Simulation summary

silver indium sulfide (AgInS2) [Pna21, orthorhombic], (100) slab, film 10.5 angstroms in thickness
functional: HSE06 hybrid DFT
computed minimum direct energy gap: 1.858 eV
experiment: bulk AgInS2 (Pna21): band gap = 2.01 eV (10 K, photoluminescence)

As4Ga5InP2 [Pmm2, orthorhombic], Hg(Ga) (site 1 of 5), 1-in-10 replacement
functional: GGA-PBEsol
computed widest band gap in the vicinity of the Fermi level: 0.355 eV
computed energy separation between the highest filled and lowest empty states: 0.000 eV

Mg7NiO8 [P4/mmm, tetragonal], V(O)[0] (site 3 of 4), 32-atom supercell, referenced to the pure elements
functional: r2SCAN meta-GGA
energy of formation: 7.41 eV

Nb6Mo5Mn [Immm], (001) surface, 20.2 Å film
functional: SevenNet-l3i5 (machine-learned potential)
surface energy σ: 2.18 J/m^2

CuBiO3 [P21/c]
functional: r2SCAN meta-GGA
E_f: -0.93 eV/atom

Co8Fe4SiGe3 [Pm-3m]
functional: PET-OMat-S (machine-learned potential)
E_f: -0.15 eV/atom

fergusonite lanthanum niobate [C2/c, monoclinic], Gd(La), 1-in-4 replacement
functional: HSE12s
computed widest band gap in the vicinity of the Fermi level: 5.378 eV
computed energy separation between the highest filled and lowest empty states: 5.378 eV
M_tot per cell: 7 μB
largest local spin magnetic moment μ_spin: 6.966 μB
experiment: undoped LaNbO4 (monoclinic fergusonite, C2/c): band gap = 4.35 eV (powder, UV-vis diffuse reflectance)

Pb7Se2Te5 [P-1, triclinic], Sn(Pb) (site 1 of 4), 1-in-14 replacement
functional: DFT-LDA
remark: doubtful: it includes the strain energy of another functional's geometry
substitution energy E_sub: 0.22 eV

AgLa2Sn2, thin film exposing the (100) face, slab thickness of about 8 Å, indexed in the ordered cell, La atoms nearest the surface replaced with Y
functional: GGA-PBEsol
electron work function: 3.29 eV

AgNi2Sc [P4/mmm, tetragonal], Hf(Sc), 1-in-8 replacement
functional: SevenNet-0 (machine-learned potential)
substitution energy E_sub: 0.01 eV

barium hexafluorosilicate (BaSiF6) [R-3m, rhombohedral], (11-20) slab, film 10.8 angstroms in thickness
functional: r2SCAN meta-GGA
surface energy σ: 0.34 J/m^2

F3SeSr3 [R-3, rhombohedral], V(F)[0], simulation box of 28 atoms
functional: r²SCAN+D3(BJ)-ATM
M_tot per cell: 1 μB
largest local spin magnetic moment μ_spin: 0.021 μB

In7GaSe5S3 [P3m1]
functional: DFT-LDA
remark: doubtful: it includes the strain energy of another functional's geometry
E_f: -0.54 eV/atom

C2F6MgO6S2 [R-3, rhombohedral], freestanding sheet, 1-layer-thick film
functional: vdW-DF2
electron effective mass: 0.70 m0

inverse perovskite InNSc3, Li(In), 1-in-8 replacement
functional: HSE06 hybrid DFT
remark: doubtful: it includes the strain energy of another functional's geometry
substitution energy E_sub: 2.06 eV

BiMgO3 [R-3, rhombohedral], (11-20) slab, film 11.1 angstroms in thickness
functional: HSE06 hybrid DFT
computed minimum direct energy gap: 2.565 eV

Cd4ZnS3Se2 [Cm], (010) surface, 6.2 Å film
functional: HSE03
computed E_g: 2.46 eV

Hf2Sn2PtSe10 [Cm]
functional: rev-vdW-DF2
electron effective mass: 0.94 m0

CaO3Pd [Cmcm, orthorhombic], V(Ca)[0], 30-atom supercell, referenced to the pure elements
functional: SevenNet-0 (machine-learned potential)
energy of formation: 7.12 eV

CoFe6NiPt2 [P4mm, tetragonal]
functional: HSEsol
DOS within ~0.4 eV of E_F: 0.365 states/eV per atom
spin polarisation in the vicinity of the Fermi level: -43.34 %
largest local spin magnetic moment μ_spin: 3.466 μB

GaInS3 [P61, hexagonal], vanadium dopant on a Ga site, 1-in-6 replacement
functional: DD-RSH-CAM
computed widest band gap in the vicinity of the Fermi level: 3.529 eV
computed energy separation between the highest filled and lowest empty states: 3.529 eV
M_tot per cell: 2 μB
largest local spin magnetic moment μ_spin: 1.823 μB
experiment: undoped GaInS3 (P61): band gap = 2.73 eV (imaging spectroscopic ellipsometry)

Ge2Si8VW4 [Fmm2, orthorhombic], v(W)[0] (next to 1 Ge and 9 Si), simulation box of 45 atoms
functional: HSE06 hybrid DFT
DOS within ~0.4 eV of E_F: 0.220 states/eV per atom

BiFS [P3m1, trigonal], freestanding sheet, 2-layer-thick film
functional: HSE12
computed E_g: 2.03 eV

AuH2Li [R-3m, rhombohedral], (11-20) slab, film 4.7 angstroms in thickness
functional: r²SCAN+D3(BJ)-ATM
computed minimum direct energy gap: 2.389 eV

ZrPtSi2 [Cmcm], (001) surface, 7.8 Å film
functional: r²SCAN+SOC
remark: doubtful: it includes the strain energy of another functional's geometry
surface energy σ: 1.64 J/m^2

Ru3Ta [P63/mmc, hexagonal], (0001) slab, film 8.7 angstroms in thickness
functional: GGA-PBEsol
electron work function: 4.67 eV

EuZn11 [I41/amd], Li substituting for Zn (site 1 of 3), 1 in 22
functional: r2SCAN meta-GGA
DOS within ~0.4 eV of E_F: 0.626 states/eV per atom
spin polarisation in the vicinity of the Fermi level: 68.72 %
M_tot per cell: 14.02 μB
largest local spin magnetic moment μ_spin: 6.878 μB

Al2B2Mn3 [Cmmm, orthorhombic], (100) slab, film 7.1 angstroms in thickness
functional: GGA-PBEsol
spin polarisation in the vicinity of the Fermi level: -9.42 %

NbPd3Zn2 [P4/mmm], (110) surface, 4.0 Å film
functional: GGA-PBEsol
surface energy σ: 1.92 J/m^2

A15 Nb3Rh, Mo(Rh), 1-in-8 replacement
functional: HSE06 hybrid DFT
DOS within ~0.4 eV of E_F: 0.548 states/eV per atom

Pd2Si [P-62m], Al substituting for Pd (11-fold site), 5.56% Al
functional: GGA-PBEsol
DOS within ~0.4 eV of E_F: 0.191 states/eV per atom

PtNi3Cu2Al4 [P3m1], (11-20) surface, 6.0 Å film
functional: r²SCAN+rVV10
DOS within ~0.2 eV of E_F: 0.511 states/eV per atom